Calculated properties

1. MgGa2GeN4 in I-42m, No. 121: DFT-r2SCAN density 5.25 g/cm³, energy above competing phases 23 meV/atom, cohesive energy 4.45 eV/atom
2. MgHg2Se3 in Imm2, neutral Se vacancy, Se-rich: r2SCAN+rVV10 defect formation energy 1.90 eV
3. W2Co21B6 in Fm-3m, No. 225, double counting: fixed, kelvin: 600: r2SCAN+DMFT at 600 K with a fixed double counting, paramagnetic paramagnet's gap by DMFT 0.0 eV
4. Bi2O2(TeO3) in Aem2, No. 39: r2SCAN+rVV10 shear modulus 31 GPa, Young's modulus 77 GPa
5. MoN2 in P-6m2, interstitial F: DFT-r2SCAN binding energy of one added F atom -4.02 eV, volume that one added F atom takes up 11.1 Å³, change of the cell's net moment with one F atom added 1 μB
6. cubic PbHfO3 in Pm-3m, No. 221: r2SCAN+rVV10 energy of formation -2.77 eV per atom
7. Na7Ti16O32 in I-42m, No. 121: DFT-r2SCAN volume 11.6 Å³ per atom
8. BiInO4 in Cmmm, No. 65: HSE06 with spin-orbit coupling where it matters, at 300 K density-of-states mass of the electrons in HSE06 0.15 mₑ
9. Cs3SrCu4(SO4)8 in P1, No. 1: r2SCAN+U volume 14.4 Å³ per atom
10. Pb3O4 in Pbam, No. 55: DFT-r2SCAN volume 17.0 Å³ per atom [expt.: Pb3O4 (P42/mbc): volume = 18.20 Å³/atom (293 K, diffraction)]
11. TlV2SbO8 in Pnma, (101) surface: band alignment (HSE06, as a correction to r2SCAN) barrier for electrons from cubic SiC by HSE06 0.73 eV, barrier for holes from cubic SiC by HSE06 1.40 eV, limiting barrier from cubic SiC by HSE06 at the most stable face 0.73 eV
12. AlTaO4 in P2/c, No. 13: DFT-HSE06 calculated band gap 5.31 eV
13. ZrPt2Cu in P4/mmm, No. 123: DFT-r2SCAN energy of formation -0.74 eV per atom
14. Cu9Au5 in R-3m, No. 166: DFT-r2SCAN volume 13.9 Å³ per atom
15. LiMgAlSe3 in Cm, No. 8: DFT-r2SCAN binding energy of a hydrogen-like donor 91.3 meV, orbital radius of a hydrogen-like donor 11.4 Å, static permittivity that screens a point charge 6.9
16. SmTaN2 in Pnma, No. 62, neutral nitrogen-site vacancy (V_N), μ_N at the N-rich limit: DFT-r2SCAN defect formation energy 3.33 eV
17. UFeSi in Pnma: DFT-r2SCAN volume 16.6 Å³ per atom [expt.: volume = 16.23 Å³/atom (diffraction)]
18. tarapacaite (K2CrO4), (011) slab, without spin polarization: r2SCAN+rVV10 surface energy 0.46 J/m²
19. CrSe2 in P-3m1, No. 164: r2SCAN+rVV10 exfoliation energy without the dispersion term 11.9 meV/Å²
20. Ag2GeTe2S in Cmc21, (100) surface: r2SCAN+rVV10 surface energy 0.22 J/m²
21. MnFe3P2 in Pm: DFT-r2SCAN shear modulus 92 GPa, Young's modulus 230 GPa
22. Ho2O3 in P-3m1, No. 164: DFT-r2SCAN (remark: 4f moments left out) net moment 0.00 μB per atom
23. (10-12) Li2GeF6 surface in P321, No. 150: DFT-r2SCAN surface energy 0.42 J/m²
24. Ba3SrTi4O12 in I4mm, (310) surface: HSE06, as a correction to r2SCAN+rVV10 (remark: a learned potential puts a cut that couldn't be used 0.13 J/m² lower) ionisation energy by HSE06 6.51 eV, electron affinity by HSE06 3.19 eV